Simulation summary

crystal & symmetry & case & method & remark & result & experimental value \\
\hline
tetragonal ZnAu3Hf2 & P4mm, No. 99 & - & r2SCAN & - & E_f -0.40 eV/atom & - \\
trigonal InKS2 & P3m1, No. 156 & - & PET-OMat-S (machine-learned potential) & - & volume 27.0 Å³/atom & InKS2 (C2/c): volume 27.91 Å³/atom (diffraction) \\
tetragonal Rh2MnTa & P4/mmm, No. 123 & - & PBEsol & - & volume 13.9 Å³/atom & - \\
tetragonal AlGaSrTe4 & P4/nbm, No. 125 & - & r2SCAN & - & static relative permittivity 11.2 & - \\
tetragonal Ru2CaSb2 & I4/mmm, No. 139 & - & r2SCAN & - & E_f -0.45 eV/atom & - \\
monoclinic Pb3Sn2Se6 & C2, No. 5 & - & PET-MAD-S 1.6 (machine-learned potential) & - & Hill-averaged shear modulus GH 16.11 GPa; Young's modulus (Voigt–Reuss–Hill average) 40.57 GPa; νH 0.259; polycrystalline longitudinal sound velocity 2.718 km s⁻¹; aggregate shear-wave velocity VS 1.550 km s⁻¹; Debye temperature from elastic constants 165.1 K & - \\
hexagonal LiF & P6_3/mmc, No. 194 & - & HSE06+BSE & - & Eb (lowest direct exciton) 2.222 eV; photon energy of the first optically allowed exciton resonance 7.658 eV; 589 nm refractive index with excitonic contributions included 1.432 & LiF (Fm-3m): refractive index 1.3915 (at 589 nm); LiF (phase not stated): exciton binding energy 1.6 eV (exciton Rydberg, Wannier model) \\
tetragonal AlFe8 & I4/mmm, No. 139 & - & PET-OMat-S (machine-learned potential) & - & volume 11.6 Å³/atom & - \\
hexagonal AlTi4GeN2 & P-6m2, No. 187 & - & AM05 & doubtful: it includes the strain energy of another functional's geometry & E_f -1.38 eV/atom & - \\
Fe2P-type Pt2Ge & - & - & LDA & - & E_f -0.37 eV/atom & - \\
zinc-blende InSb & F-43m & at 3 GPa & r2SCAN & - & volume 33.2 Å³/atom & InSb (F-43m) at ambient pressure: volume 34.12 Å³/atom (diffraction) \\
SnGe4C & I-4m2 & - & MS2 & doubtful: the average over energy may be far from the value at the Fermi level itself, and can even change the other way & DOS within ~0.2 eV of EF 0.180 states/eV per atom & - \\
orthorhombic CuTa & Pnma, No. 62 & - & rev-vdW-DF2 & - & theoretical energy band gap 0.00 eV & - \\
orthorhombic AuSr2 & Pnnm, No. 58 & - & r2SCAN & - & lattice constant a 7.252 Å; lattice parameter b 7.589 Å; c-axis length 4.530 Å; crystallographic density Dx 4.958 g/cc; mean nearest-neighbor separation 3.124 Å; shortest bond length from Sr to its first coordination sphere 3.124 Å & - \\
Al2S2IBr & Cm & +1.2% shear strain between [010] and [100] & HSE06+D3 & without LO-TO splitting & highest optical phonon frequency at Γ 500 1/cm & - \\
MoVRuC & P-3m1 & - & rMS-RPBEl & - & DOS within ~0.2 eV of EF 0.663 states/eV per atom & - \\